{"formula": "dissociative electron capture by CF₃CH=CF₂ in the gas phase to give CF₂CHCF₂⁻ and atomic fluorine", "case": "parent molecule: 1,1,3,3,3-pentafluoropropene", "xc": "CCSD(T)//ωB97X-D3(BJ)", "remark": "not checked against measurements", "thermochemical threshold at 0 K [eV]": 4.05}
{"formula": "the gas-phase dissociative ionization e⁻ + NEtMe → MeN=CH2⁺ + CH3 + 2 e⁻", "case": "parent molecule: ethylmethylaminyl radical", "xc": "B2GP-PLYP-D3(BJ)//ωB97X-D3(BJ)", "remark": "not checked against measurements", "thermochemical threshold at 0 K [eV]": 9.94}
{"formula": "dissociation of adsorbed CH₃OH into adsorbed CH₂OH and H on F-precovered Ir(111) (13.6 F atoms per nm²)", "case": "1.03 nm² cell", "xc": "r²SCAN+rVV10//rev-vdW-DF2", "remark": "the same calculation in rev-vdW-DF2 missed its lab check on clean surfaces' barriers", "activation energy from the adsorbed reactant [eV]": 0.58, "reverse activation energy relative to the separately adsorbed products [eV]": 0.64, "ETS(covered) − ETS(clean), both relative to the gas phase [eV]": -1.59}
{"formula": "aqueous-phase conversion of [VO₂(OH)₂]⁻ to [VO₂F(OH)]⁻ by HF with release of H₂O", "xc": "r²SCAN-D4/SMD//B3LYP-D4 with 12 explicit outer waters", "remark": "not checked against measurements, and ωB97M-V/SMD's mean absolute error on binding constants is 1.8 log units", "log K value for the reaction at 25 °C": 2.4}
{"formula": "HF-induced Si–Si bond scission in the silicon model cluster SiH₂(OH)–SiH₃ in the aqueous phase", "case": "3 further explicit waters, etchant at 1 mol/L, an alternative to the lowest path found, associative path", "xc": "ωB97M-V/C-PCM//B3LYP-D4", "remark": "this method missed its lab check", "largest free energy barrier at 25 °C measured from the reactants or any preceding minimum [kJ/mol]": 94.2}
{"formula": "abstraction MoF₆(g) + H(g) → MoF₅(g) + HF(g)", "xc": "PW6B95-D3(BJ)//ωB97X-D3(BJ)", "remark": "the same calculation in ωB97M-V missed its lab check on transition metals' reaction enthalpies", "ΔrH(298 K) [kJ/mol]": -206.9}
{"formula": "cubic gallium antimonide", "case": "substitutional C impurity at the Ga site (CGa), charge +1, no free-carrier scattering, 1e20 defects/cm³", "xc": "HSE06 (partly with r²SCAN force constants) + T-matrix and Boltzmann transport", "remark": "the same calculation in r2SCAN missed its lab check on dopants that give free carriers; the defect's scattering is probably a little low", "κL at 200 K [W m-1 K-1]": 41.0, "κL at 400 K [W m-1 K-1]": 22.0, "κL at 600 K [W m-1 K-1]": 14.7}
{"formula": "an isolated pair of neutral F and Rh atoms", "case": "lowest electronic state found, head-on collision, by centre-of-mass energy", "xc": "scalar-relativistic CCSD(T)", "remark": "not checked against measurements", "apsis of the collision at 1 eV [angstrom]": 1.441, "apsis of the collision at 3 eV [angstrom]": 1.385, "apsis of the collision at 10 eV [angstrom]": 1.262, "apsis of the collision at 30 eV [angstrom]": 1.093, "apsis of the collision at 100 eV [angstrom]": 0.864, "apsis of the collision at 300 eV [angstrom]": 0.661}
{"formula": "HBr on hydroxylated monoclinic HfO₂(001) with 7.6 bridging OH per nm²", "case": "coverage 0.95 per nm², intact", "xc": "r²SCAN+rVV10", "remark": "at best metastable, as a reacted form is lower in r2SCAN+rVV10", "E_def(surface) [eV]": 0.07, "distortion energy of the adsorbate, E_dist,ads [eV]": 0.01, "adsorbate-slab interaction energy, excluding deformation energies [eV]": -0.48, "nonlocal dispersion contribution to the adsorption energy [eV]": -0.15, "ΔZPVE upon adsorption [eV]": 0.05, "highest harmonic wavenumber of the adsorbate [cm-1]": 2219}
{"formula": "a-SiOCN containing 11 at.% H (Si₄₀O₄₀N₁₈C₁₀H₁₄ cell)", "case": "one Ne atom, at one cell's lowest site, centred 2.88 Å from the nearest atom of the undisturbed glass, closest contact Ne to H 2.87 Å, at rest", "xc": "r²SCAN+rVV10", "remark": "the glass is a bond-switching model", "harmonic wavenumber ν̃ of the highest-frequency guest mode in a rigid glass matrix [cm-1]": 60, "rigid-host harmonic frequency ω of guest mode 2 (in descending order of frequency) [cm-1]": 50, "harmonic wavenumber ν̃ of the 3rd highest guest mode in a rigid glass matrix [cm-1]": 40}
{"formula": "polar orthorhombic ZrO₂ (space group 29) with cation-site Gd at 6.25% and compensating O vacancies on 1.56% of the O sublattice", "case": "(111) film at -1% biaxial strain, one quasi-random Zr30Gd2O63 cell, uniform polarization reversal through the tetragonal structure", "xc": "r²SCAN", "remark": "the same calculation in r2SCAN+rVV10 missed its lab check; real films switch at far lower fields", "forward-switching intrinsic Ec, from the steepest gradient of the energy–polarization path [MV/cm]": 6.3, "intrinsic coercive field for backward switching, from the steepest slope of the energy path [MV/cm]": 4.2}
{"formula": "two-dimensional GeSe monolayer with the SnS-type lattice", "case": "at -2% strain along the zigzag axis with the other axis held, in a form with the cell's two metals shifted opposite ways, on the polar form's lattice", "xc": "r²SCAN", "remark": "not checked against measurements; the gap closes away from the polar form, so it's sensitive to the k-mesh", "relative energy (polar phase set to zero) [meV per 4-atom cell]": 242.07}
{"formula": "bare NiSi (010) substrate (Pnma axes, b < a, c)", "case": "surface Ni atom (bonded to 4 Si, and to As of the adsorbate; 0.2 Å above the adsorbate-free surface's top heavy atom) beside intact adsorbed AsH3, coverage 0.89 per nm²", "xc": "PBEsol ΔSCF on r²SCAN+rVV10 geometries", "remark": "its lab check passed, but had no case like this; the thin slab distorts; the surface is metastable, as it has a lower form; at best metastable, as a reacted form is lower", "Ni 2p3/2 binding energy shift relative to the substrate peak [eV]": -0.53}
{"formula": "Si₀.₅Ge₀.₅(100)-(2×1) at 1 ML H coverage (one H on each dimer atom)", "case": "band of the Si-Si stretch of Si bonded to three C and Si (mixed with the motion of the slab's own bonds; one mode per cell) at the reacting site after the step Si-H* + SiMe3(NMe2) → Si-SiMe3* + HNMe2, 1.2 nm² cell", "xc": "GGA-PBEsol", "remark": "not checked against measurements; one random arrangement of the alloy; the product may have lower forms; rough, from few k-points", "integrated IR absorption intensity per cell, summed over both in-plane polarisations [km/mol]": 9.4}
{"formula": "amorphous InGaZnO4 of low density (4.75 g/cm³)", "case": "In atom (bonded to 6 O; 3.81 Å from the defect) at interstitial H (charge -1; as a hydroxyl; nearest metals Ga at 2.4 Å, Zn at 2.6 Å, In at 2.8 Å, Zn at 3.3 Å and Zn at 3.4 Å)", "xc": "LAK on r²SCAN geometries", "remark": "such values missed their lab check, which had only other elements; a learned potential made the glass; metals trap two of the electrons, and in HSE06 such forms are almost never as stable as charge +1; includes a lasting rearrangement of the glass", "¹¹⁵In quadrupolar coupling constant C_Q [MHz]": -157}
{"formula": "Al(N(CH₃)₂)* + H* → Al* + HN(CH₃)₂* on Al/Ir-terminated IrAl(110)", "xc": "optB88-vdW//rev-vdW-DF2", "remark": "this method puts whole depositions too far uphill", "surface reaction energy ΔE, each adsorbate in its own cell [eV]": 0.78}
{"formula": "CNH* dissociation to CN* + H* on the Ti₅Si₃(0001) surface exposing both Si and Ti", "xc": "harmonic transition-state theory on RPBE//rev-vdW-DF2", "remark": "its magnetic state may differ from rev-vdW-DF2's; the program warned about an electronic state", "log10 of the forward rate constant in s⁻¹ at 200 °C": 5.4, "log10 of the forward rate constant in s⁻¹ at 300 °C": 6.8, "log10 of the forward rate constant in s⁻¹ at 400 °C": 7.9}
{"formula": "gaseous Ta(NtBu)H3", "case": "name: (tert-butylimido)trihydridotantalum", "xc": "ωB97M-V//ωB97X-D3(BJ)", "cation relaxation energy (E_rearranged − E_neutral geometry) [eV]": -1.66, "ΔE_relax (anion, neutral geometry → anion geometry) [eV]": -0.21}
{"formula": "ScRh3", "sg": "Pm-3m", "xc": "RPBE", "unit-cell edge length a [angstrom]": 3.956, "measured": "a = 3.909 Å (diffraction)"}
{"formula": "H-passivated Si(001)-(2×1) with nonrebonded SB step edges", "case": "reaction SiHSiH3(g) + H* → SiH2(SiH3)* (insertion in a surface bond) at a surface Si atom at a step's edge, 4.73 nm² cell", "xc": "r²SCAN+rVV10", "remark": "not checked against measurements; a structure isn't fully relaxed", "E_rxn (product vs. separated reactants) [eV]": -2.58}
{"formula": "SiF₃-OSiH₃ cluster model of SiO₂ at the second transition state of silicon–oxygen bond scission by H₂PO₄⁻ in aqueous medium", "case": "3 further explicit waters, etchant at 1 mol/L, associative path; at this point: Si-O forms", "xc": "B3LYP-D4/C-PCM", "d(Si–O) for the bond to the leaving group [angstrom]": 1.644, "modulus of the imaginary frequency ωi [cm-1]": 76, "silicon–oxygen separation along the forming bond [angstrom]": 2.932, "bond angle between the attacking and departing groups [degrees]": 178}
{"formula": "Al(OH)₂(H₂O)-SbH₂ + Br₂ reaction in water (Al–Sb bond oxidation, cluster model of AlSb)", "case": "3 further explicit waters, etchant at 1 mol/L, one-step oxidation", "xc": "ωB97M-V/SMD//B3LYP-D4", "remark": "this method missed its lab check; the change with temperature is unreliable; the metal has fewer neighbors than in many solids, so may react far more easily than its film; the metal may hold too few waters; ωB97M-V's barriers on metals are below measured ones", "largest free energy barrier at 80 °C measured from the reactants or any preceding minimum [kJ/mol]": 41.4, "log10 of the reaction rate per bond in 1/s from the Eyring equation at 80 °C with 1 M etchant": 6.7}
{"formula": "amorphous In-Ga oxide (In:Ga = 1:1)", "case": "13 non-hydroxyl O atoms (those within 4 Å of the defect) at interstitial H (charge +1; as a hydroxyl; nearest metals Ga at 2.4 Å, In at 2.6 Å, Ga at 2.9 Å, In at 3.0 Å and In at 3.2 Å)", "xc": "r²SCAN", "remark": "not checked against measurements; a learned potential made the glass; without the cell's charged background, about 0.2 eV higher per unit of positive charge", "site-averaged initial-state O 1s CLBE shift relative to the same sites without the defect [eV]": 0.15}
{"formula": "clean (110) facet of Mo", "case": "reaction C6H6N* + H2 → aniline + H* at a full inhibitor layer of aniline (bound by aniline → C6H6N* + ½ H2; 2.6 per nm²), 1.54 nm² cell, gas at 10 Pa", "xc": "transition-state theory on r²SCAN+rVV10", "remark": "this method missed its lab check on layers' densities and losses; a higher saddle may lie on the way; the loss may only thin the layer", "log10 of the net rate per site in s⁻¹ at 150 °C, for this reaction in the absence of competing ones": -22.2, "log10 of the net rate per site in s⁻¹ at 250 °C, for this reaction in the absence of competing ones": -16.2, "log10 of the net rate per site in s⁻¹ at 350 °C, for this reaction in the absence of competing ones": -12.3, "log10 of the net rate per site in s⁻¹ at 450 °C, for this reaction in the absence of competing ones": -9.4}
{"formula": "Ni₆MgGe₆", "sg": "No. 191", "case": "r2SCAN structure", "xc": "r²SCAN", "product of bulk resistivity and electron mean free path for current along a, with constant mean free path [×10⁻¹⁶ Ω m²]": 19.8, "resistivity–mean free path product for transport along c, constant-λ approximation [×10⁻¹⁶ Ω m²]": 7.81, "ρλ (constant λ, from direction-averaged σ) [×10⁻¹⁶ Ω m²]": 13.1}
{"formula": "layered hexagonal (held flat) AlN with O on 6.25% of the anion sites and compensating vacancies on 2.08% of the cation sites", "case": "stress-free, Al47N45O3 cell", "xc": "GGA-PBEsol", "remark": "not checked against measurements", "cell parameter a [angstrom]": 3.301, "cell parameter c [angstrom]": 4.131}
{"formula": "reaction Rh(EtCp)(cod)* → Rh(cyclo[CH2CH2CHCHCH2CHCHCH])(EtCp)* + H* on Rh(111)", "case": "cod: 1,5-cyclooctadiene", "xc": "optB88-vdW//rev-vdW-DF2", "remark": "the same calculation in rev-vdW-DF2 missed its lab check", "activation energy from the adsorbed reactant [eV]": 0.65, "transition-state energy referenced to the vapour-phase reactant [eV]": -0.97}
{"formula": "amorphous 4:2:3 indium-gallium-zinc oxide", "case": "Zn atom (bonded to 4 O; 2.39 Å from the defect) at interstitial H (charge +1; as a hydroxyl; nearest metals Ga at 2.3 Å, Zn at 2.4 Å, Ga at 2.8 Å, In at 3.1 Å and Zn at 3.2 Å)", "xc": "LAK on r²SCAN geometries", "remark": "such values missed their lab check; a learned potential made the glass", "⁶⁷Zn quadrupolar coupling constant C_Q [MHz]": 19.8}
{"formula": "gas-phase reaction [La(OtBu)3]2 → 2 La(OtBu)3", "xc": "PBE0-D3(BJ)", "remark": "not checked against measurements", "ΔH_298K of dissociation [kJ/mol]": 229.8, "ΔS_rxn at 298 K and 1 bar [J/(mol K)]": 198}
{"formula": "PH₂* dissociation to PH* + H* on the RhAl(110) surface exposing both Al and Rh", "xc": "RPBE//rev-vdW-DF2", "activation energy from the adsorbed reactant [eV]": 0.46}
{"formula": "Si vacancy close to the SiO₂/4H-SiC interface, SiO₂ covering both polar faces of the 4H-SiC", "case": "0.7 Å into the 4H-SiC from interface 1, the Si face, (0001), of 4H-SiC against SiO2, at a site bonded to 3 C + 1 O", "xc": "HSE", "remark": "one site in one model; the defect moves or rebonds away from this site; includes a wider rearrangement of the stack; not converged with the cell's size; this method missed its lab check", "0/-2 CTL referenced to the 4H-SiC VBM [eV]": 2.29, "EC − E(0/-2) for 4H-SiC [eV]": 0.85, "ε(0/-2) − E_VBM, a-SiO₂ [eV]": 4.46, "EC − Et (0/-2, a-SiO₂) [eV]": 3.01}
{"formula": "sinoite (disilicon dinitride oxide)", "case": "vacancy-B pair (VO–BSi), charge 0, spin 1/2, about C1 symmetry, nucleus: O with 2 Si at 1.62 Å, 3.78 Å from the atom with the most spin", "xc": "r²SCAN on HSE06 geometries", "quadrupolar coupling constant χ of oxygen-17 [MHz]": -5.09, "atomic spin population (Voronoi partitioning) [electrons]": 0.003}